Simulation summary

[r2SCAN] tetragonal titanium telluride Ti₅Te₄ (I4/m), at 1.5 GPa: lattice parameter a = 10.13 angstrom, unit-cell parameter c = 3.726 angstrom, density = 6.507 g/cm3, average nearest-neighbor distance ⟨d_NN⟩ = 2.781 angstrom, min. Te–1NN distance = 2.767 angstrom, maximum first-shell bond length around tellurium = 2.894 angstrom [expt.: Ti5Te4 (Ti5Te4 type, I4/m) at ambient pressure: a = 10.16, c = 3.77 Å]
[r2SCAN] Sr2AgZn2Sb3 (P63/mmc), at 0.5 GPa: lattice parameter a = 4.635 angstrom, unit-cell parameter c = 23.87 angstrom, density = 5.827 g/cm3, average nearest-neighbor distance ⟨d_NN⟩ = 2.889 angstrom, average nearest-neighbor distance at the 3-coordinate Ag site = 2.676 angstrom
[PBEsol] tetragonal intermetallic MnCuCo₄Sn₂ (P4/mmm), +0.75% biaxial strain in the (001) plane: lattice parameter a = 3.946 angstrom, unit-cell parameter c = 13.12 angstrom, density = 9.621 g/cm3, average nearest-neighbor distance ⟨d_NN⟩ = 2.552 angstrom, min. Sn–1NN distance = 2.552 angstrom, maximum first-shell bond length around tin = 2.790 angstrom
[HSE06] tetragonal ordered AlAs₀.₈Sb₀.₂ (I4̄), +1.5% uniaxial strain along [001]: lattice parameter a = 9.081 angstrom, unit-cell parameter c = 5.860 angstrom, density = 3.823 g/cm3, average nearest-neighbor distance ⟨d_NN⟩ = 2.483 angstrom, min. As–1NN distance = 2.464 angstrom, maximum first-shell bond length around arsenic = 2.478 angstrom
[PBEsol] tetragonal TiMnFe₂Ir₂Al₂ (P4̄m2), P-4m2 order with 100% unlike pairs: lattice parameter a = 4.153 angstrom, unit-cell parameter c = 5.863 angstrom, density = 10.72 g/cm3, average nearest-neighbor distance ⟨d_NN⟩ = 2.530 angstrom
[r2SCAN] trigonal HfGeSi₂O₈ (P3), +1.6% biaxial strain in the (0001) plane: lattice parameter a = 5.364 angstrom, unit-cell parameter c = 9.208 angstrom, density = 3.150 g/cm3, average nearest-neighbor distance ⟨d_NN⟩ = 1.650 angstrom, min. Hf–1NN distance = 1.924 angstrom, maximum first-shell bond length around hafnium = 1.934 angstrom
[rev-vdW-DF2] tetragonal EuOBr (P4/nmm), +0.8% uniaxial strain along [001]: lattice parameter a = 3.931 angstrom, unit-cell parameter c = 7.906 angstrom, density = 6.737 g/cm3, average nearest-neighbor distance ⟨d_NN⟩ = 2.596 angstrom, min. Eu–1NN distance = 2.300 angstrom, maximum first-shell bond length around europium = 2.300 angstrom [expt.: unstrained EuOBr (P4/nmm): a = 3.908, c = 7.973 Å, density 6.67 g/cm³]
[HSE06] chalcopyrite ZnSiAs₂ (I4̄2d), +2.4% uniaxial strain along [001]: lattice parameter a = 5.582 angstrom, unit-cell parameter c = 11.18 angstrom, density = 4.637 g/cm3, average nearest-neighbor distance ⟨d_NN⟩ = 2.395 angstrom, min. Zn–1NN distance = 2.468 angstrom, maximum first-shell bond length around zinc = 2.468 angstrom [expt.: unstrained ZnSiAs2 (chalcopyrite, I-42d): a = 5.61, c = 10.88 Å (298 K), density 4.7 g/cm³]
[HSE06] monoclinic hafnium vanadium oxide HfVO₄ (C2/m), +2.4% biaxial strain in the (001) plane: lattice parameter a = 12.96 angstrom, unit-cell parameter b = 3.946 angstrom, unit-cell parameter c = 6.541 angstrom, density = 6.107 g/cm3, average nearest-neighbor distance ⟨d_NN⟩ = 1.897 angstrom, min. V–1NN distance = 1.661 angstrom
[r2SCAN] orthorhombic zirconium telluride Zr₂Te (Cmcm), +1.5% biaxial strain in the (010) plane: lattice parameter a = 3.793 angstrom, unit-cell parameter b = 14.43 angstrom, unit-cell parameter c = 5.002 angstrom, density = 7.526 g/cm3, average nearest-neighbor distance ⟨d_NN⟩ = 3.017 angstrom, min. Zr–1NN distance = 2.992 angstrom
[r2SCAN+rVV10] ZrNbSe3Te (Pm), +3% biaxial strain in the (001) plane: lattice parameter a = 6.560 angstrom, unit-cell parameter b = 3.779 angstrom, unit-cell parameter c = 12.55 angstrom, density = 5.856 g/cm3, average nearest-neighbor distance ⟨d_NN⟩ = 2.679 angstrom, min. Te–1NN distance = 2.813 angstrom
[r2SCAN] monoclinic intermetallic ScWMo₄ (C2/m), +2% uniaxial strain along [001]: lattice parameter a = 10.15 angstrom, unit-cell parameter b = 3.164 angstrom, unit-cell parameter c = 6.510 angstrom, density = 10.28 g/cm3, average nearest-neighbor distance ⟨d_NN⟩ = 2.722 angstrom, min. W–1NN distance = 2.782 angstrom
[r2SCAN] trigonal In₆P₄AsSb (P3m1), at 1.5 GPa: lattice parameter a = 4.228 angstrom, unit-cell parameter c = 20.96 angstrom, density = 5.167 g/cm3, average nearest-neighbor distance ⟨d_NN⟩ = 2.576 angstrom, min. In–1NN distance = 2.547 angstrom, maximum first-shell bond length around indium = 2.808 angstrom
[r2SCAN+rVV10] hexagonal BN (P6̄m2), +1% uniaxial strain along [1-100]: lattice parameter a = 2.519 angstrom, unit-cell parameter c = 6.452 angstrom, density = 2.338 g/cm3, average nearest-neighbor distance ⟨d_NN⟩ = 1.448 angstrom, min. N–1NN distance = 1.448 angstrom, maximum first-shell bond length around nitrogen = 1.456 angstrom [expt.: unstrained BN (hexagonal B12): density 2.25 g/cm³ (X-ray density); unstrained BN (α-BN, graphite type, P-6m2): a = 2.504, c = 6.674 Å]
[PBEsol] triclinic intermetallic Mn₃Fe₆Co₂Ni₄ (P1̄) (remark: doubtful): lattice parameter a = 4.223 angstrom, unit-cell parameter b = 4.225 angstrom, unit-cell parameter c = 10.11 angstrom, density = 9.151 g/cm3, average nearest-neighbor distance ⟨d_NN⟩ = 2.427 angstrom
[r2SCAN+D3(BJ)] triclinic C₄H₄GaI₃N₂ (P1̄), +0.8% biaxial strain in the (001) plane: lattice parameter a = 7.253 angstrom, unit-cell parameter b = 9.440 angstrom, unit-cell parameter c = 9.422 angstrom, density = 3.192 g/cm3, average nearest-neighbor distance ⟨d_NN⟩ = 1.496 angstrom, min. H–1NN distance = 1.082 angstrom [expt.: C4H4GaI3N2 (P-1): a = 7.149, b = 9.399, c = 9.517 Å (single crystal, 123 K, single-crystal X-ray diffraction, on the paper's own axes)]